DFT results

compound; space group; case; theory; remark; result; expt.
Hf1 N2 Sc1; P4/nmm; superlattice, 2/2 stacking; PBEsol; -; "ab-plane electron-phonon resistivity at 300 K 10.80 micro-ohm cm; 300 K lattice-scattering resistivity along c 12.16 micro-ohm cm; EPC constant λ 0.415; electron MFP at 300 K 10.22 nm"; -
AuCu3-type YIn3; Pm-3m; +1% biaxial strain in the (001) plane; PBEsol; -; "ab-plane electron-phonon resistivity at 300 K 13.66 micro-ohm cm; 300 K lattice-scattering resistivity along c 12.39 micro-ohm cm; EPC constant λ 0.450; electron MFP at 300 K 9.540 nm"; unstrained YIn3 (Pm-3m): resistivity = 8 μΩ cm (single crystal, 295 K, four-wire resistance)
MAX-phase Ti2AlN; -; (0001) in-plane biaxial strain of -0.5%; PBEsol; -; "ab-plane electron-phonon resistivity at 300 K 16.10 micro-ohm cm; 300 K lattice-scattering resistivity along c 22.31 micro-ohm cm; EPC constant λ 0.259; electron MFP at 300 K 8.917 nm"; unstrained Ti2AlN (P63/mmc): resistivity = 39 μΩ cm (295 K), resistivity = 25 μΩ cm (300 K, residual resistivity ratio 8.6)
hcp Sc; P6_3/mmc; at 3 GPa; r2SCAN; -; "ab-plane electron-phonon resistivity at 300 K 82.34 micro-ohm cm; 300 K lattice-scattering resistivity along c 32.89 micro-ohm cm; EPC constant λ 0.668; electron MFP at 300 K 1.835 nm"; "Sc (P63/mmc) at ambient pressure: resistivity = 70.9 μΩ cm (in the basal plane, 295 K, handbook value); Sc (hcp, P63/mmc) at ambient pressure: resistivity = 30 μΩ cm (along c, 298 K)"
α-Ca; -; -4.5% (001) biaxial strain, out-of-plane dimension fixed; r2SCAN; -; "ab-plane electron-phonon resistivity at 300 K 8.401 micro-ohm cm; 300 K lattice-scattering resistivity along c 8.296 micro-ohm cm; electron MFP at 300 K 18.06 nm"; "unstrained Ca (Fm-3m): resistivity = 3.36 μΩ cm (polycrystal, 293 K, handbook value); unstrained Ca (fcc, Fm-3m): resistivity = 3.6 μΩ cm (295 K)"
rock-salt LaS; -; +3% (001) biaxial strain, out-of-plane dimension fixed; r2SCAN; -; "ab-plane electron-phonon resistivity at 300 K 26.67 micro-ohm cm; 300 K lattice-scattering resistivity along c 21.69 micro-ohm cm; EPC constant λ 0.520; electron MFP at 300 K 4.978 nm"; "unstrained LaS (Fm-3m): resistivity = 25 μΩ cm (295 K); unstrained LaS (NaCl type, Fm-3m): resistivity = 30 μΩ cm"
delta-TiH2; Fm-3m; (001) in-plane biaxial strain of -3%; r2SCAN; -; "ab-plane electron-phonon resistivity at 300 K 19.70 micro-ohm cm; 300 K lattice-scattering resistivity along c 24.40 micro-ohm cm; EPC constant λ 0.225; electron MFP at 300 K 8.819 nm"; unstrained TiH2 (Fm-3m): resistivity = 71 μΩ cm (polycrystal, 298 K, AC impedance at 10 Hz)
AlB2-type NbB2; P6/mmm; uniaxial [0001] strain of -0.5%; r2SCAN; -; "ab-plane electron-phonon resistivity at 300 K 9.745 micro-ohm cm; 300 K lattice-scattering resistivity along c 9.433 micro-ohm cm; EPC constant λ 0.788; electron MFP at 300 K 6.895 nm"; unstrained NbB2 (P6/mmm): resistivity = 12 μΩ cm (295 K, handbook value), resistivity = 12 μΩ cm (298 K, probably sintered sample), electron–phonon coupling constant = 0.36 (polycrystal, by McMillan's formula, McMillan formula from calorimetric Tc and Debye temperature)
niccolite (NiAs); -; (0001) in-plane biaxial strain of +2%; r2SCAN; -; "ab-plane electron-phonon resistivity at 300 K 16.37 micro-ohm cm; 300 K lattice-scattering resistivity along c 17.95 micro-ohm cm; EPC constant λ 0.564; electron MFP at 300 K 5.564 nm"; unstrained NiAs (niccolite, P63/mmc): resistivity = 200 μΩ cm (natural mineral sample)
δ-AuSn; P6_3/mmc; -; r2SCAN; -; "ab-plane electron-phonon resistivity at 300 K 10.91 micro-ohm cm; 300 K lattice-scattering resistivity along c 15.18 micro-ohm cm; EPC constant λ 0.548; electron MFP at 300 K 9.658 nm"; resistivity = 10 μΩ cm (nickel arsenide structure, 298 K, approximate)
C3 Ta2 Zr1; P-3m1; -; PBEsol; -; "ab-plane electron-phonon resistivity at 300 K 17.62 micro-ohm cm; 300 K lattice-scattering resistivity along c 16.28 micro-ohm cm; EPC constant λ 0.581; electron MFP at 300 K 6.071 nm"; -
B2 C1 La1 Rh2; I4/mmm; at the lattice parameters of LaNi2B2C; PBEsol; -; "ab-plane electron-phonon resistivity at 300 K 11.12 micro-ohm cm; 300 K lattice-scattering resistivity along c 13.88 micro-ohm cm; EPC constant λ 0.279; electron MFP at 300 K 11.38 nm"; -
epsilon-Ti2N; P4_2/mnm; (001) in-plane biaxial strain of +1.2%; PBEsol; -; "ab-plane electron-phonon resistivity at 300 K 36.73 micro-ohm cm; 300 K lattice-scattering resistivity along c 13.45 micro-ohm cm; EPC constant λ 0.353; electron MFP at 300 K 5.858 nm"; -
epsilon-TaN; P-62m; -; PBEsol; -; "ab-plane electron-phonon resistivity at 300 K 10.63 micro-ohm cm; 300 K lattice-scattering resistivity along c 10.85 micro-ohm cm; EPC constant λ 0.113; electron MFP at 300 K 33.49 nm"; resistivity = 128 μΩ cm (ε)
sudburyite (PdSb); P6_3/mmc; (0001) in-plane biaxial strain of +2%; PBEsol; -; "ab-plane electron-phonon resistivity at 300 K 15.19 micro-ohm cm; 300 K lattice-scattering resistivity along c 18.86 micro-ohm cm; EPC constant λ 0.609; electron MFP at 300 K 6.829 nm"; -
Mo1 Nb1; P4/nmm; superlattice, 4/4 stacking; PBEsol; -; "ab-plane electron-phonon resistivity at 300 K 6.341 micro-ohm cm; 300 K lattice-scattering resistivity along c 10.45 micro-ohm cm; EPC constant λ 0.346; electron MFP at 300 K 10.96 nm"; -
NiAs-type IrSn; P6_3/mmc; -; PBEsol; -; "ab-plane electron-phonon resistivity at 300 K 7.886 micro-ohm cm; 300 K lattice-scattering resistivity along c 17.08 micro-ohm cm; EPC constant λ 0.335; electron MFP at 300 K 12.12 nm"; -
Na2Zn; I4/mcm; on the lattice of Na2Au; PBEsol; -; "ab-plane electron-phonon resistivity at 300 K 18.22 micro-ohm cm; 300 K lattice-scattering resistivity along c 6.575 micro-ohm cm; EPC constant λ 0.435; electron MFP at 300 K 10.56 nm"; -
C1 N1 Ti2; R3m; -; PBEsol; -; "ab-plane electron-phonon resistivity at 300 K 16.95 micro-ohm cm; 300 K lattice-scattering resistivity along c 16.37 micro-ohm cm; EPC constant λ 0.326; electron MFP at 300 K 7.958 nm"; -
body-centered cubic Li; -; (111) in-plane biaxial strain of -0.75%; PBEsol; -; "ab-plane electron-phonon resistivity at 300 K 11.08 micro-ohm cm; 300 K lattice-scattering resistivity along c 11.47 micro-ohm cm; EPC constant λ 0.469; electron MFP at 300 K 11.39 nm"; "unstrained Li (bcc, Im-3m): resistivity = 9.26 μΩ cm, resistivity = 9.28 μΩ cm (293 K); unstrained Li (phase not stated): electron–phonon coupling constant = 0.45 (point-contact (transport-like) lambda, free-electron model, point-contact spectroscopy)"
Pt2 Si1; I4/mmm; (001) in-plane biaxial strain of -1%; PBEsol; -; "ab-plane electron-phonon resistivity at 300 K 4.514 micro-ohm cm; 300 K lattice-scattering resistivity along c 3.347 micro-ohm cm; EPC constant λ 0.244; electron MFP at 300 K 35.96 nm"; Pt2 Si1 (I4/mmm): resistivity = 35.2 μΩ cm (film, 295 K, four-point probe)
V; Im-3m; -1% biaxial strain in the (001) plane; PBEsol; -; "ab-plane electron-phonon resistivity at 300 K 23.13 micro-ohm cm; 300 K lattice-scattering resistivity along c 23.60 micro-ohm cm; electron MFP at 300 K 1.647 nm"; "unstrained V (Im-3m): resistivity = 20 μΩ cm (293 K); unstrained V (bcc, Im-3m): resistivity = 20 μΩ cm (300 K)"
C1 N2 Ta1 W2; P-6m2; -; r2SCAN; -; "ab-plane electron-phonon resistivity at 300 K 17.67 micro-ohm cm; 300 K lattice-scattering resistivity along c 16.79 micro-ohm cm; EPC constant λ 0.383; electron MFP at 300 K 7.972 nm"; -
CoTe; P63/mmc; -; PBEsol; -; "ab-plane electron-phonon resistivity at 300 K 17.37 micro-ohm cm; 300 K lattice-scattering resistivity along c 20.47 micro-ohm cm; EPC constant λ 0.354; electron MFP at 300 K 5.972 nm"; -
Ti2GaC MAX phase; P63/mmc; -; PBEsol; doubtful; "ab-plane electron-phonon resistivity at 300 K 9.983 micro-ohm cm; 300 K lattice-scattering resistivity along c 43.89 micro-ohm cm; EPC constant λ 0.173; electron MFP at 300 K 12.76 nm"; -
fluorite-type PtSn2; -; uniaxial [111] strain of -3%; PBEsol; -; "ab-plane electron-phonon resistivity at 300 K 11.66 micro-ohm cm; 300 K lattice-scattering resistivity along c 12.38 micro-ohm cm; EPC constant λ 0.347; electron MFP at 300 K 13.20 nm"; -
Hf1 N2 Nb1; P-6m2; at the lattice parameters of HfWN2; PBEsol; doubtful; "ab-plane electron-phonon resistivity at 300 K 20.55 micro-ohm cm; electron MFP at 300 K 5.655 nm"; -
Ga3 Pt2; P-3m1; -; PBEsol; -; "ab-plane electron-phonon resistivity at 300 K 12.93 micro-ohm cm; 300 K lattice-scattering resistivity along c 26.11 micro-ohm cm; EPC constant λ 0.360; electron MFP at 300 K 11.66 nm"; -
B11 ZrAg; P4/nmm; -; PBEsol; -; "ab-plane electron-phonon resistivity at 300 K 14.10 micro-ohm cm; 300 K lattice-scattering resistivity along c 15.85 micro-ohm cm; EPC constant λ 0.269; electron MFP at 300 K 9.197 nm"; -
rock-salt ZrN; Fm-3m; +1.2% biaxial strain in the (001) plane; PBEsol; -; "ab-plane electron-phonon resistivity at 300 K 13.06 micro-ohm cm; 300 K lattice-scattering resistivity along c 11.06 micro-ohm cm; EPC constant λ 0.728; electron MFP at 300 K 5.603 nm"; "unstrained ZrN (Fm-3m): electron–phonon coupling constant = 0.67; unstrained ZrN (cubic (A1), Fm-3m): resistivity = 13.6 μΩ cm; unstrained ZrN (rock-salt, Fm-3m): resistivity = 13.6 μΩ cm (bulk, approximate)"
N2 Nb1 Ti1; P-6m2; at the lattice parameters of TiMoN2; PBEsol; -; "ab-plane electron-phonon resistivity at 300 K 22.55 micro-ohm cm; 300 K lattice-scattering resistivity along c 41.24 micro-ohm cm; EPC constant λ 0.374; electron MFP at 300 K 5.018 nm"; -
B2 RuAl; -; -; r2SCAN; -; "ab-plane electron-phonon resistivity at 300 K 6.907 micro-ohm cm; 300 K lattice-scattering resistivity along c 6.883 micro-ohm cm; EPC constant λ 0.390; electron MFP at 300 K 8.742 nm"; resistivity = 14.3 μΩ cm (polycrystal, 300 K, van der Pauw)